First-principles data

formula, symmetry, case, experiment, method, remark, result
La3TiSb5, P6_3/mcm, -3% uniaxial strain along [11-20], "unstrained La3TiSb5 (P63/mcm): c = 6.278 Å (295 K, powder X-ray diffraction)", r2SCAN meta-GGA, -, lattice parameter c 6.376 Å; crystallographic density Dx 7.127 g/cm^3; average nearest-neighbor distance 3.033 Å; minimum first-shell distance around Sb 2.830 Å; longest Sb bond length in the first coordination shell 3.567 Å
InAg2Sb, P2_1/m, -, -, PET-OMat-S (machine-learned potential), without LO-TO splitting, ω_max(Γ) 138 1/cm
K2CdGeSe4, I-4, -, -, MS-B86bl, -, onset of the high-absorption region (α ≥ 10/μm) 2.723 eV; R at 589 nm 20.09 %; index of refraction at 589 nm 2.624; imaginary refractive index (589 nm) 0.032; index of refraction at 193 nm 1.970; imaginary refractive index (193 nm) 1.597
half-Heusler UPtSn, -, -, volume = 24.14 Å³/atom (diffraction), DFT (PBEsol), -, cell volume per atom 24 Å³ per atom
UZnGa, P6_3/mmc, -, -, r2SCAN meta-GGA, doubtful; without LO-TO splitting, ω_max(Γ) 182 1/cm
cubic lanthanum titanium trioxide, Pm-3m, at 16 GPa, LaTiO3 (Pm-3m) at ambient pressure: a = 3.92 Å (diffraction), r2SCAN meta-GGA, -, cell length a 3.846 Å; crystallographic density Dx 6.853 g/cm^3; average nearest-neighbor distance 2.082 Å; minimum first-shell distance around O 1.923 Å; longest O bond length in the first coordination shell 1.923 Å; relative volume change -6.706 %
Cs2RhCl5, P4/mmm, -, -, HSE06 hybrid DFT, doubtful, computed smallest valence-to-conduction band gap at the same k-point 1.230 eV
Pb2HgSeTe2, I4/mmm, -, -, DFT-LDA, -, mean density of states in a window of roughly ±0.2 eV centred on EF 0.226 states/eV per atom
C18H12N2O2, C2, -, -, r2SCAN+D3(BJ), -, cell volume per atom 10 Å³ per atom
W2Ag4CuNi, P4/nmm, -, -, DFT (PBEsol), -, formation enthalpy 0.7 eV atom⁻¹
PbBiTe3, P-31m, -, -, rev-vdW-DF2, -, cell volume per atom 36 Å³ per atom
AgZn2InSe4, Pm, on the lattice of AgZn2GaSe4, -, vdW-DF-C09, -, computed band gap 0.0 eV